First-principles data

CsMnBr3 (P63/mmc)
functional: r²SCAN+D3
site-resolved spin magnetic moment of Mn: 4.47 Bohr magnetons
measured: ordered moment 3.3 μB (for Mn, neutron diffraction)

tephroite (manganese orthosilicate)
functional: PBE
site-resolved spin magnetic moment of Mn: 4.13 Bohr magnetons
measured: ordered moment 4.33 μB (tephroite, single crystal, for Mn, 20 K, M2 site, antiferromagnetic component, in applied magnetic field, polarized neutron diffraction)